- NaBi3Ge2As6O24 (space group P-3): HSE06 hybrid DFT net magnetic moment μ 0.00 μB/atom
- (031)-oriented Mo3C2 surface (space group Pnnm): r2SCAN meta-GGA work function 4.24 eV
- Tl2CdSnTe4 (space group I-42m), temperature: 300: Boltzmann equation in PBEsol (remark: relaxed again to a volume 8% smaller than its try's) average fractional linewidth Γ/ω at T = 300 K from the phonon BTE with PBEsol force constants 8.90 %
- BiBO (space group C2221): HSE06 hybrid DFT mean atomic volume 12.5 A^3/atom; vs experiment: BiB3O6 (C2): volume = 11.13 Å³/atom (diffraction)
- (100)-oriented SrGa4ThN6 surface (space group Cm): GGA-PBEsol (remark: may be polar) surface energy γ 1.29 J m-2
- (10-12)-oriented scandium monosulphide surface (space group P63/mmc): r²SCAN+rVV10 work function 2.90 eV
- Ba4Pt11In (space group R3m): r²SCAN, intrinsic part, bands filled at 300 K r²SCAN intrinsic SHC for a spin current polarized along its flow direction 446 ħ/e S/cm, spin Hall conductivity (r2SCAN) 223 ħ/e S/cm
- WGe2 (space group I4/mmm): r2SCAN meta-GGA mean atomic volume 15.1 A^3/atom
- Hf2Ta4V7 (space group R-3m): r2SCAN meta-GGA ΔHf -0.01 eV per atom
- Rb4Th2(P2Se6)3 (space group P-1): r²SCAN+rVV10 net magnetic moment μ 0.00 μB/atom
- copper aluminum telluride (space group I-42d): r2SCAN meta-GGA ΔHf -0.43 eV per atom
- Ba8Hf3Zr5O24 (space group R-3m): HSE06 hybrid DFT calculated direct gap Eg^dir 4.81 eV, calculated band-gap energy (incl. SOC) 4.77 eV